Calculated properties

[HSE06] Al3Cu3Si5P8Se4 (I-4, #82): total magnetic moment per atom = 0.00 Bohr magnetons per atom
[r2SCAN] Hf4Sc19LaN24 (I4/mmm, #139): total magnetic moment per atom = 0.00 Bohr magnetons per atom
[r2SCAN] YB3O6 (P21, #4): total magnetic moment per atom = 0.00 Bohr magnetons per atom
[HSE06] Al2GeO5 (Pnnm): total magnetic moment per atom = 0.00 Bohr magnetons per atom
[r2SCAN+rVV10] SnHgCu2TeSe3 (Cm, #8): total magnetic moment per atom = 0.00 Bohr magnetons per atom
[r2SCAN] AgRhZrSc (P4/nmm, #129): total magnetic moment per atom = 0.00 Bohr magnetons per atom
[r2SCAN] Zr2SiAs (P63/mmc): total magnetic moment per atom = 0.00 Bohr magnetons per atom
[r2SCAN+rVV10] AsTe2 (C2/m, #12): total magnetic moment per atom = 0.00 Bohr magnetons per atom
[r2SCAN] Ti5CuBiSr3Ba2O18 (P3, #143) (remark: the magnetic order is undecided): total magnetic moment per atom = 0.07 Bohr magnetons per atom
[r2SCAN-L] Zn2Mo6Ta6Mg4C9 (C2/m, #12): total magnetic moment per atom = 0.00 Bohr magnetons per atom
[r2SCAN] Sc3Sr2Ge4 (Pnma, #62) (remark: the magnetic order is undecided): total magnetic moment per atom = 0.00 Bohr magnetons per atom
[r2SCAN] GaInO3 (R3m, #160): total magnetic moment per atom = 0.00 Bohr magnetons per atom
[r2SCAN+rVV10] Sr3Pd2B2ON2 (I4/mmm): total magnetic moment per atom = 0.00 Bohr magnetons per atom
[r2SCAN] Nb3W2Tl (Cmcm): total magnetic moment per atom = 0.00 Bohr magnetons per atom
[r2SCAN] Cu2ZrP2 (P-3m1, #164): total magnetic moment per atom = 0.00 Bohr magnetons per atom
[r2SCAN] Sc2N (P63/mmc, #194): total magnetic moment per atom = 0.00 Bohr magnetons per atom
[r2SCAN] FeGe (P63/mmc, #194): total magnetic moment per atom = 0.00 Bohr magnetons per atom [expt.: FeGe (cubic B20, P213): saturation moment per atom 0.5 μB]
[r2SCAN] HfMnP (P-62m) (remark: the magnetic order is undecided): total magnetic moment per atom = 0.00 Bohr magnetons per atom [expt.: HfMnP (orthorhombic TiNiSi-type, Pnma): saturation moment per atom 0.6667 μB (2 K, magnetometry)]
[r2SCAN] Ba3Te2O7 (C2/c, #15): total magnetic moment per atom = 0.00 Bohr magnetons per atom
[r2SCAN] LuMg2 (Cmcm) (remark: the magnetic order is undecided): total magnetic moment per atom = 0.10 Bohr magnetons per atom
[r2SCAN] Ni3U3As4 (I-43d, #220): total magnetic moment per atom = 0.60 Bohr magnetons per atom
[r2SCAN] Sn7GeO16 (Immm): total magnetic moment per atom = 0.00 Bohr magnetons per atom
[r2SCAN] RhGaBa2Se5 (P-1, #2): total magnetic moment per atom = 0.00 Bohr magnetons per atom
[r2SCAN] Ac2C2N (C2/m, #12): total magnetic moment per atom = 0.00 Bohr magnetons per atom